Co5Pd2 (C2/m), +3% biaxial strain in the (100) plane
functional: PBEsol
atomic volume: 12.2 A^3/atom

Pd6GeBi (R-3m)
functional: MACE-MPA-0 (machine-learned potential)
atomic volume: 16.7 A^3/atom

Ag2Hg2Cl3Br (Pmm2)
functional: PBE
atomic volume: 27.3 A^3/atom

InGaN2 (P-4m2), +1% biaxial strain in the (001) plane
functional: r²SCAN+D4
atomic volume: 13.3 A^3/atom

Ba2ZrSi2O8 (P4bm), -3% biaxial strain in the (001) plane
functional: PET-MAD-S 1.6 (machine-learned potential)
atomic volume: 15.0 A^3/atom

AgIn (P-6m2)
functional: PBE
atomic volume: 21.3 A^3/atom

Hf3ZrS8 (C2/m), +1.5% biaxial strain in the (100) plane
functional: PBE+D3(BJ)
atomic volume: 22.1 A^3/atom

Si3C (P3m1)
functional: PBEsol
atomic volume: 14.8 A^3/atom

bcc Fe
functional: PBE
atomic volume: 11.5 A^3/atom
observed: volume = 11.78 Å³/atom (298 K, diffraction)

Hf4TiN5 (I4/mmm), +0.5% biaxial strain in the (001) plane
functional: CHGNet 0.3.0 (machine-learned potential)
atomic volume: 11.4 A^3/atom

TaNb6N7 (R-3), at 3 GPa
functional: PET-OMat-S (machine-learned potential)
atomic volume: 10.9 A^3/atom

AlB3N4 (P-6m2)
functional: LDA
atomic volume: 10.4 A^3/atom

NaScMn4As4 (C2/m)
functional: MACE-MPA-0 (machine-learned potential)
atomic volume: 16.5 A^3/atom

B1 BaSe, at 0.5 GPa
functional: PBEsol
atomic volume: 34.7 A^3/atom
observed: BaSe (Fm-3m) at ambient pressure: volume = 35.94 Å³/atom (diffraction)

fluorite HfO2
functional: PBE
atomic volume: 11.0 A^3/atom
observed: volume = 11.15 Å³/atom (diffraction)

SrHfCu8Ge2 (Cmmm), -1.6% biaxial strain in the (010) plane
functional: PBEsol
atomic volume: 14.3 A^3/atom

AuCu5Sn6 (P-3m1)
functional: AM05
atomic volume: 19.2 A^3/atom

SnO (Pmn2_1), -2% uniaxial strain along [001]
functional: revPBE+D3(BJ)
remark: doubtful: it relaxed to a cell whose proportions differ from the given one's by over 8%
atomic volume: 17.4 A^3/atom
observed: unstrained SnO (P4/nmm): volume = 18.13 Å³/atom (296 K, diffraction)

TaNbC2 (Cm), -1.5% uniaxial strain along [100]
functional: PBE
atomic volume: 11.2 A^3/atom

PbSi3Ge4 (P3m1)
functional: PET-OMAD-S (machine-learned potential)
atomic volume: 23.5 A^3/atom

Zn3InScO6 (R3m), +2% uniaxial strain along [11-20]
functional: PBEsol
atomic volume: 12.5 A^3/atom

EuCaBi (I4/mmm)
functional: PBEsol
atomic volume: 31.9 A^3/atom

KTiSe2 (R3m), -4.5% biaxial strain in the (0001) plane
functional: PBEsol
atomic volume: 21.6 A^3/atom

Pb4Zr2Sb2O13 (Imm2), at 9 GPa
functional: r2SCAN
atomic volume: 13.8 A^3/atom

NaMn3Fe2O8 (R3m), at 3 GPa
functional: PBEsol
atomic volume: 9.8 A^3/atom

TiO2 (P4_2/nmc)
functional: r2SCAN
atomic volume: 9.8 A^3/atom
observed: TiO2 (P42/mnm): volume = 10.40 Å³/atom (diffraction)

W4S3Se4Te (P3m1)
functional: r²SCAN+D3(BJ)
atomic volume: 20.1 A^3/atom

TiP (Fm-3m)
functional: PBEsol
atomic volume: 15.0 A^3/atom

Ti2ZnSn (Pmmm)
functional: PBEsol
atomic volume: 16.7 A^3/atom

ScGa2AlN4 (P3m1), at 8 GPa
functional: PBE
atomic volume: 11.7 A^3/atom

MgZnO2 (Pmmn), +1.2% uniaxial strain along [001]
functional: PBE
atomic volume: 10.0 A^3/atom

RbNiCl3 (P6_3/mmc)
functional: PBE
atomic volume: 26.1 A^3/atom
observed: volume = 24.74 Å³/atom (diffraction)